Compound	Symmetry	Case	Functional	Remark	Result	experiment
MgCdHg2Se4	Pmm2, orthorhombic	-	SCAN+rVV10	-	heat of formation -0.60 eV atom⁻¹	-
Fe6TlSn	P4/mmm, tetragonal	ferromagnetic configuration	BEEF-vdW	-	net spin moment 1.66 μB/atom	-
V4IrNi3	R-3m, rhombohedral	under 4.5 GPa pressure	PBEsol+DMFT	-	long-time d-shell moment in the paramagnet (maximum over sites) 0.715 Bohr magnetons; largest unscreened (instantaneous) d-shell local moment 2.044 Bohr magnetons; m*/m_band 1.563	-
CdGaAsSe	R3m, rhombohedral	-	DFT-r2SCAN	-	density ρ 5.465 g/cm3; mean nearest-neighbour (NN) spacing 2.503 Å; unit-cell edge length a 4.117 Å; lattice constant c 20.87 Å; ⟨d⟩ from the As site to its 4 NNs 2.519 Å	-
Zr3TaMo8	R3m	-	DFT-PBEsol	-	DOS within ~0.4 eV of EF 0.662 states/eV per atom	-
InGaTeS	Cm, monoclinic	Cm-ordered, unlike-pair fraction 50%	HSE06+D3	-	relative energy taking the Pm atomic ordering with 100% unlike-species pairs as zero 29.96 meV per atom	-
AgCd2AlS4	I-42m, tetragonal	-	DFT-PBEsol	doubtful	hole eff. mass (directional harmonic avg.) 0.670 m₀	-
cubic Laves phase YbPt2	-	-	r²SCAN-L	-	DOS within ~0.2 eV of EF 0.714 states/eV per atom	-
PbSnSTe	I-4m2, tetragonal	-	PET-OMat-S (machine-learned potential)	-	atomic volume 30.3 Å³/atom	-
AlMo3	Fm-3m, cubic	-	DFT (LDA)	without LO-TO splitting	highest optical phonon frequency at Γ 335 cm-1	-
SrRhIrGe2	I-4m2, tetragonal	(110) biaxial strain, ε = +1%	DFT-r2SCAN	-	strain component in the direction normal to (110) -0.438 %	-
HgSb2	P-3m1, trigonal	-	DFT (LDA)	-	DOS within ~0.2 eV of EF 0.341 states/eV per atom; average Fermi velocity 7.996 10⁵ m/s	-
alpha-PbO	-	[100]–[001] shear strain: +2.25%	SG4	-	hole eff. mass (directional harmonic avg.) 2.568 m₀	-
Sb3Se4	R-3m, rhombohedral	-	r²SCAN+rVV10	doubtful: it includes the strain energy of another functional's geometry	heat of formation -0.18 eV atom⁻¹	-
Sc4ZrN5	I4/m, tetragonal	(100) biaxial strain, ε = +0.5%	PET-MAD-S 1.6 (machine-learned potential)	-	atomic volume 11.5 Å³/atom	-
C2Cl4N3P	Cmcm, orthorhombic	under 1.5 GPa pressure	r²SCAN+rVV10	-	hole eff. mass (directional harmonic avg.) 1.539 m₀	-
Au4Ga3Bi3	P3m1, trigonal	(0001) biaxial strain, ε = -1%	DFT-PBEsol	-	atomic volume 22.8 Å³/atom	-
Rh2CoSe6	C2/m	-	PET-OMat-S (machine-learned potential)	-	frequency of the lowest Γ-point optical mode (negative values denote imaginary frequencies) 76.06 cm-1	-
Li3PO4	Pnma, orthorhombic	(010) biaxial strain, ε = +1%	DFT-r2SCAN	-	atomic volume 9.9 Å³/atom	unstrained Li3PO4 (Pnma): volume 9.89 Å³/atom (diffraction)
MoFeGa	Imm2	spins parallel	DFT-HSE06	doubtful: it relaxed to a cell whose proportions differ from the given one's by over 8%	calculated band gap 0.00 eV	-
ordered InSe0.5S0.5	P-6m2, hexagonal	-	DFT (LDA)	-	frequency of the lowest Γ-point optical mode (negative values denote imaginary frequencies) 18.56 cm-1	-
BaSnV2O8	P-3m1, trigonal	constrained to the BaTiV2O8 lattice	LDA+U	-	calculated lowest direct bandgap 3.574 eV	-
Fe9Se8	Fm-3m, cubic	-	SevenNet-l3i5 (machine-learned potential)	-	atomic volume 18.3 Å³/atom	-
C10H8N2O2S	P-1, triclinic	-	rVV10	doubtful	unit-cell edge length b 6.882 Å	a = 4.564, b = 7.049, c = 15.476 Å (single crystal, single-crystal X-ray diffraction, on the paper's own axes)